Computed values

Formula; Space group; System; Theory; Remark; Result; experiment
r-BN; R3m; -; rev-vdW-DF2; -; incompressibility 140 GPa; bulk modulus = 33.4 GPa (rhombohedral, energy-dispersive XRD)
PbTiO3; I4/mcm; -; PBE; -; volume 12.5 A^3/atom; PbTiO3 (P4mm): volume = 12.63 Å³/atom (diffraction)
Pb₂HfTiO₆; Pmm2; +1.6% (001) biaxial strain; PBE; without LO-TO splitting; highest Γ-point phonon frequency 674 cm^-1; -
Al2B3N5; C2; +1.5% biaxial strain in the (001) plane; PBEsol; -; "hole effective mass (harmonic mean over directions) 0.672 mₑ; E(ε) − E(0) 5.657 meV atom⁻¹; mean in-plane stress σ∥ (positive = tensile) 8.263 GPa"; -
CaSO₄; F-43m; -2% [111] uniaxial strain; HSE06; -; calculated smallest direct gap 6.561 eV; -
ZrNb2MoN4; P2/m; -1.6% uniaxial strain along [010]; PBEsol; -; "density of states within about 0.2 eV of the Fermi energy 0.279 states/eV per atom; E(ε) − E(0) 3.205 meV atom⁻¹; uniaxial tensile stress (negative in compression) -5.895 GPa"; -
NaLiBa₂Sb₂; P-62m; with the lattice vectors of NaLiBa₂Bi₂; PBE; -; calculated energy band gap 0.79 eV; -
rutile ZnF₂; P4₂/mnm; +1.6% [100] uniaxial strain; PBEsol+D3(BJ); doubtful; hole effective mass (harmonic mean over directions) 3.033 mₑ; -
ordered Si₀.₅Ge₀.₅; P6₃/mmc; -; PBE; -; "density of states within about 0.2 eV of the Fermi energy 0.367 states/eV per atom; mean magnitude of the group velocity on the Fermi surface 11.36 10⁵ m/s; VRH shear modulus G 26.96 GPa; aggregate Young's modulus Y (VRH) 71.76 GPa; ΔE relative to P-3m1 337.2 meV atom⁻¹; Poisson's ratio (Hill) 0.331"; -
HfSiC₂; Cm; -3% (001) biaxial strain, out-of-plane dimension fixed; PET-MAD-S 1.6 (machine-learned potential); -; "E(ε) − E(0) 35.43 meV atom⁻¹; mean in-plane stress σ∥ (positive = tensile) -16.88 GPa"; -
InAlGa₂As₂Bi₂; Pm; -; MACE-MPA-0 (machine-learned potential); -; volume 29.9 A^3/atom; -
Rh2O3(II)-type In₂O₃; -; under uniaxial strain of -3.6% in the [001] direction, other dimensions fixed; CHGNet 0.3.0+D3(BJ) (machine-learned potential); -; "E(ε) − E(0) 12.45 meV atom⁻¹; uniaxial tensile stress (negative in compression) -9.236 GPa"; -
Mn2TeO6; P42/mnm; -3% uniaxial strain along [110]; PBEsol; -; "a 4.490 Å; lattice constant c 9.191 Å; calculated density 5.979 g cm⁻³; average nearest-neighbor distance ⟨dNN⟩ 1.919 Å; shortest Mn–neighbor distance in the first coordination shell 1.887 Å; longest Mn bond length in the first coordination shell 1.946 Å"; unstrained Mn2TeO6 (trirutile, P42/mnm): a = 4.608, c = 9.114 Å (powder, X-ray diffraction), density = 5.72 g/cm³ (powder, X-ray density)
PdAu₄Cu₃Sn₄; C2/m; -; LDA; -; elastic Debye temperature θD 218.4 K; -
Hf2Zr3NbN6; P3m1; -; PBEsol; -; density of states within about 0.4 eV of the Fermi energy 0.285 states/eV per atom; -
ZrN; P6₃/mmc; +0.8% (0001) biaxial strain; PBEsol; -; "a 3.190 Å; lattice constant c 5.421 Å; calculated density 7.313 g cm⁻³; average nearest-neighbor distance ⟨dNN⟩ 2.287 Å; shortest Zr–neighbor distance in the first coordination shell 2.287 Å; longest Zr bond length in the first coordination shell 2.287 Å"; unstrained ZrN (NaCl type, Fm-3m): density = 7.349 g/cm³ (X-ray density)
Nb₂Zr₂C₃N; R-3m; with the lattice vectors of Hf₂Zr₂C₃N; PBEsol; -; density of states within about 0.2 eV of the Fermi energy 0.378 states/eV per atom; -
CuCo₂O₄; Fd-3m; +1.6% (001) biaxial strain; PBE+U; doubtful: the cells may be in different spin or electronic states, so their differences needn't come from the stated change; magnetization M 0.97 μB per atom; -
CaBe2Ge2-type SrPt₂As₂; -; +0.75% [100] uniaxial strain; PET-MAD-S 1.6 (machine-learned potential); -; volume 20.1 A^3/atom; -
NiAs-type PtSn; P6₃/mmc; -3% [11-20] uniaxial strain; MACE-MPA-0 (machine-learned potential); -; frequency of the lowest Γ-point optical mode (negative values denote imaginary frequencies) 77.28 cm^-1; -
InGa₂As₃; P3m1; -; PBEsol; -; formation enthalpy -0.24 eV/atom; -
MnCo; Pm-3m; +1.5% biaxial strain in the (111) plane; LDA; -; magnetization M 1.97 μB per atom; -
PbF₄; I4/mmm; at 2 gigapascals; optB88-vdW; doubtful; hole effective mass (harmonic mean over directions) 3.510 mₑ; -
rocksalt ScSb; -; -; PBE; -; elastic stiffness constant C44 23.85 GPa; -